Q: What does vdW-DF3-opt2 give for C$_{6}$H$_{8}$As$_{2}$O$_{4}$ (space group #14)?
A: The volume is 10.8 Å³/atom.

Q: What does PET-OMat-S (machine-learned potential) give for In$_{4}$GaAsSb$_{4}$ (space group #44) (-1.6% biaxial strain in the (001) plane)?
A: The volume is 33.3 Å³/atom.

Q: What does DFT (PBEsol) give for the manganese palladium oxide MnPdO$_{4}$ (space group #14)?
A: The volume is 9.7 Å³/atom.

Task: estimate the PET-OMat-S (machine-learned potential) result for the vanadium tungsten aluminum carbide VW$_{2}$AlC$_{2}$ (space group #194).
Answer: volume 11.9 Å³/atom

Q: What does r2SCAN+D3(BJ) give for Se (space group #166) (at 2 GPa)?
A: The volume is 24.4 Å³/atom.
When Se (P21/c) at ambient pressure is measured, the volume is 28.47 Å³/atom (173 K, diffraction).

Q: What does r2SCAN meta-GGA give for Co$_{3}$BSn (space group #221)?
A: The volume is 11.2 Å³/atom.

Task: estimate the vdW-DF-C09 result for ZrRhGa intermetallic (space group #189).
Answer: volume 16.7 Å³/atom

Task: estimate the rVV10 result for the tantalum platinum selenide TaPt$_{3}$Se$_{8}$ (space group #12) (at 4 GPa).
Answer: volume 21.2 Å³/atom

Task: estimate the DFT (PBEsol) result for NiCu$_{3}$Ru$_{5}$ intermetallic (space group #44) (+0.5% biaxial strain in the (001) plane).
Answer: volume 12.5 Å³/atom

Q: What does B3PW91 give for Mg2PbS3 (space group P-3m1)?
A: The volume is 20.6 Å³/atom.

Q: What does r2SCAN meta-GGA give for HfPtNi$_{4}$ intermetallic (space group #216)?
A: The volume is 12.5 Å³/atom.

Q: What does optPBE-vdW give for the zirconium cobalt phosphide ZrCo$_{2}$P$_{2}$ (space group #139)?
A: The volume is 13.0 Å³/atom.

Task: estimate the SevenNet-l3i5 (machine-learned potential) result for CoPtPdNi$_{5}$ intermetallic (space group #123).
Answer: volume 12.2 Å³/atom

Q: What does r2SCAN+D3(BJ) give for the molybdenum tungsten sulfide MoW$_{3}$S$_{8}$ (space group #44) (-1.5% uniaxial strain along [100])?
A: The volume is 17.8 Å³/atom.

Q: What does r2SCAN meta-GGA give for Sr2In6Pb (space group P-3m1)?
A: The volume is 29.5 Å³/atom.

Q: What does r2SCAN-L give for TiTaRu2Ga4 (space group P4mm)?
A: The volume is 15.9 Å³/atom.

Q: What does PET-OMat-S (machine-learned potential) give for the europium lithium phosphide EuLiP (space group #194)?
A: The volume is 20.7 Å³/atom.

Task: estimate the rMS-RPBEl result for TiBi (space group Pm-3m).
Answer: volume 21.6 Å³/atom

Task: estimate the DFT (PBEsol) result for Zn$_{2}$Ge$_{2}$PAs$_{3}$ (space group #1) (-2% uniaxial strain along [100]).
Answer: volume 21.6 Å³/atom

Task: estimate the rev-vdW-DF2 result for the platinum zirconium tin selenide PtZrSnSe$_{6}$ (space group #162).
Answer: volume 24.1 Å³/atom

Q: What does DFT (PBEsol) give for Co$_{2}$PtNi intermetallic (space group #38) (-4.5% biaxial strain in the (100) plane)?
A: The volume is 11.0 Å³/atom.

Q: What does DFT (PBEsol) give for Ni$_{2}$AuBi intermetallic (space group #216)?
A: The volume is 16.2 Å³/atom.

Q: What does DFT (PBEsol) give for Pt2NiPdGe2 (space group P-4m2)?
A: The volume is 14.3 Å³/atom.

Task: estimate the rev-vdW-DF2 result for N$_{2}$S$_{3}$O$_{2}$ (space group #15).
Answer: volume 16.8 Å³/atom